Calculated properties

LiBe2AlP2Se (P6_3, #173) by DFT-r2SCAN => volume 16 Å³/atom
Ru2OBr2Cl4 (Cm, #8) by r2SCAN+rVV10 => volume 22 Å³/atom
TiGaSn (Cmcm, #63) by DFT-r2SCAN => volume 18 Å³/atom
Sc5Pt2Bi (C2/c, #15) by DFT-r2SCAN => volume 21 Å³/atom
Ba3Rh8O16 (P-4m2, #115) by DFT-r2SCAN => volume 14 Å³/atom
ZrTi2Mo2N5 (R-3m) by DFT-r2SCAN => volume 10 Å³/atom
Mn7OsIr2Ga2 (I-4m2, #119) by DFT-r2SCAN => volume 14 Å³/atom
ScZr3O3N3 (R-3, #148) by DFT-r2SCAN => volume 13 Å³/atom
Nb2MoTe4 (Cm, #8) by r2SCAN+rVV10 => volume 25 Å³/atom
CaTiN2 (P4/nmm) by DFT-r2SCAN => volume 13 Å³/atom; vs observed: CaTiN2 (Pmmn): volume 13.41 Å³/atom (293 K, diffraction)
Zr6MnRu3Ga2O2 (R-3m, #166) by DFT-PBEsol => volume 15 Å³/atom
RuCu (P2/m, #10), spin-restricted by DFT-r2SCAN => volume 13 Å³/atom
LiBa4MnWTeO12 (P-3m1, #164) by r2SCAN+U => volume 14 Å³/atom
TiP3N6 (C2/c, #15) by r2SCAN+rVV10 => volume 10 Å³/atom
Ni2OH2 (Cmm2, #35) by r2SCAN+rVV10 => volume 8 Å³/atom
Cs3(AsF6)F (P4/mbm) by r2SCAN+rVV10 => volume 20 Å³/atom
In2W2O5 (P2_1, #4) by DFT-r2SCAN => volume 15 Å³/atom
Ca2(BO3)F (Pnma, #62) by DFT-r2SCAN => volume 13 Å³/atom
orthorhombic TmVO3 by r2SCAN+U => volume 11 Å³/atom
Mg3VO4 (Cmm2, #35) by DFT-r2SCAN => volume 9 Å³/atom
Ba2LuO3(O2) (Pmn21) by DFT-r2SCAN => volume 17 Å³/atom
Ag2S2O5 (P1, #1) by r2SCAN+rVV10 => volume 14 Å³/atom
Sr3ScInSb4 (Pmn2_1, #31) by DFT-r2SCAN => volume 35 Å³/atom
MoMn3AlAs4 (P4/m, #83) by r2SCAN+rVV10 => volume 17 Å³/atom